First-principles data

At the r2SCAN0 level, rock-salt NaH shows a volume of 13.7 Å³/atom. Measurements on NaH (Fm-3m) find a volume of 14.53 Å³/atom (diffraction).
According to optB88-vdW, Ni2MnIn in Fm-3m has a formation energy of -0.08 eV/atom. In the lab, Ni2MnIn (Fm-3m) shows a formation enthalpy of -97.99 kJ/mol (298 K, direct reaction calorimetry).